DFT results

DD-r²SCANH gives 2H-CuScO2 (+1% strain applied along the [0001] axis) a computed direct band gap of 4.145 eV. As measured, unstrained CuScO2 (3-layer polytype, R-3m) has an optical gap of 3.88 eV (powder, UV-vis absorption spectra).
vdW-DF3-opt2 predicts that rhombohedral Mo2VHf2 in R-3m (uniaxial [11-20] strain of +3.6%, laterally clamped) has a N(E) within ~0.2 eV of EF of 1.135 states/eV per atom.
DFT (r2SCAN) gives rhombohedral ordered In1.5Ga0.5S1.5Se1.5 in R3 ((0001) in-plane biaxial strain of -3%, no out-of-plane cell relaxation) (remark: without LO-TO splitting) a highest-frequency Γ mode without LO–TO splitting of 322 1/cm.
DFT-PBEsol gives monoclinic Sc6As2PSe3 in C2/m (-1.2% strain applied along the [100] axis) a lowest q = 0 optical phonon frequency ν_opt (minus sign if imaginary) of 90.09 1/cm.